First-principles data

r²SCAN predicts that the (011) face of Mn2CoGe (space group Imm2) has a surface energy of 1.71 J/m2.

HSE06 predicts that Cd2ZnSe3 (space group Imm2) has a calculated direct band gap of 1.71 eV and a calculated E_gap with SO coupling of 1.59 eV. When Cd2ZnSe3 (alloy, P63mc) is measured, the band gap is 1.99 eV (295 K, photoluminescence).

HSE06 gives Au3AsTe4 (space group Pmn21) a calculated energy band gap of 0.00 eV.

r²SCAN gives the (110) surface of beta-B2O3 (space group Cmc21) a surface energy of 0.63 J/m2. Measurements on B2O3 (phase not stated) find a mean surface energy of 0.096 J/m² (solid).

r²SCAN gives the (101) surface of Li5PS (space group P4/mmm) a surface energy of 0.47 J/m2.

r2SCAN+rVV10 gives Rb6Au2Se (space group Immm) (remark: the magnetic order is undecided) a total magnetic moment per atom of 0.14 μ_B/atom.

r2SCAN+U predicts that Zn4CoO5 (space group P3m1) has a largest site-resolved magnetic moment of 2.46 Bohr magnetons, a volume magnetization μ0M of 0.00 T and an energy change from FM to the most stable non-FM ordering of -46 meV per magnetic atom.

the RPA on a reaction (on r2SCAN's orbitals) gives Mg4PdPt (space group I422) (reaction: release_Mg) an energy to release solid magnesium in the random phase approximation of 0.15 eV per Mg atom.

r2SCAN+rVV10 predicts that Bi2Sn2Te5 (space group P-3m1) has a B0 of 34 GPa.

r²SCAN predicts that the (210) face of In3AlP4 (space group P-43m) has a surface energy of 1.04 J/m2.

r2SCAN+rVV10 gives TlAgHgSe3 (space group Cm) an E_f of -0.21 eV per atom.

r²SCAN gives Ti3VGa2N2 (space group P3m1) a V/N of 12.6 Å³/atom.

r²SCAN gives the (100) face of rubidium sulfide (space group Pnma) a surface energy of 0.26 J/m2.

r²SCAN gives Fe4Co5 (space group I4/mmm) a modulus of elasticity in shear of 121 GPa and a Young's modulus E of 303 GPa.

r²SCAN gives LuNiC2 (space group Cm) a total magnetic moment per atom of 0.00 μ_B/atom.

r2SCAN+rVV10 gives the (350) face of chlorotrifluorosilane (space group Cmc21) a surface energy of 0.10 J/m2.

AFQMC on the volume (with the RPA's size correction) gives Ba2OTe (space group P4/nmm) a bulk modulus from auxiliary-field quantum Monte Carlo of 40.2 GPa, an AFQMC equilibrium volume of 31.79 Å³/atom and an auxiliary-field quantum Monte Carlo correction to the volume of -1.7 %. As measured, it has a volume of 31.49 Å³/atom (200 K, diffraction).

r²SCAN gives MnRh4Sn6 (space group I-42m) a V/N of 20.6 Å³/atom.

r²SCAN predicts that Sc2SnTe (space group R-3m) has a V/N of 25.8 Å³/atom.

r²SCAN predicts that Ti6Ge5 (space group Ibam) has a ρ of 6.19 g/cm3, an energy above the convex hull of competing phases of 15 meV atom⁻¹, a cohesive energy Ec of 5.02 eV per atom and a density of states at the Fermi level of 0.85 per eV per atom.

PBEsol+DMFT at 600 K, paramagnetic predicts that Nb4O5 (space group Cmmm) (double counting: following, bands: pbesol, kelvin: 600) has a paramagnetic DMFT band gap of 0.0 eV, a DMFT mass enhancement 1/Z of 1.13, a Sommerfeld parameter γ per f.u. in dynamical mean-field theory (DMFT) of 6.3 mJ/(mol K²), a DMFT local moment m_loc on long timescales of 0.08 Bohr magnetons and a DMFT instantaneous local magnetic moment of 1.548 Bohr magnetons.

r²SCAN predicts that the (112) face of Ba2NbVO6 (space group I4/mmm) has a surface energy of 1.25 J/m2.

HSE06 predicts that NaV3O7 (space group P1) has a total magnetic moment per atom of 0.00 μ_B/atom.

r2SCAN+DMFT at 600 K with a fixed double counting, paramagnetic predicts that Ba2CaCu2HgO6 (space group P4/mmm) has a paramagnetic DMFT band gap of 0.0 eV and a DMFT instantaneous local magnetic moment of 0.774 Bohr magnetons.

r²SCAN predicts that the (116) face of HfGa2-type TiAl2 has a WF of 4.49 eV.

r²SCAN predicts that the (10-11) face of SnV2O6 (space group P-31m) has a WF of 5.26 eV.

r2SCAN+rVV10 gives the (011) face of Ba2ZnP2 (space group Ibam) a surface energy of 0.69 J/m2.

r2SCAN+rVV10 predicts that Mg3Se2S (space group P-3m1) has a B0 of 72 GPa.

r²SCAN predicts that Cr2TiSe4 (space group C2/m) has a calculated energy band gap of 0.00 eV.

r²SCAN predicts that the (111) surface of MnBe3 (space group P4/mmm) has a WF of 4.94 eV.

HSE06 predicts that layered perovskite strontium orthotitanate has a calculated direct band gap of 3.76 eV, a ρ of 5.05 g/cm3 and an energy above the convex hull of competing phases of -11 meV atom⁻¹. Measurements on Sr2TiO4 (I4/mmm) find a density of 4.7 g/cm³.

r2SCAN+U gives Mn2FeCr3O8 (space group R-3m) a stabilization energy of the most stable spin configuration found, collinear or not, relative to the trial's own configuration of 0.0 meV per magnetic atom, an energy gain of noncollinear order at fixed geometry of 0.0 meV per magnetic atom, an E(lowest collinear) − E(noncollinear) of 0.0 meV per magnetic atom, an E(lowest coplanar or collinear) − E(noncoplanar) of 0.0 meV per magnetic atom, an energy of the FM state above the lowest magnetic order (collinear or noncollinear) of 66 meV per magnetic atom and a magnetization allowing for noncollinear spins of 0.00 T.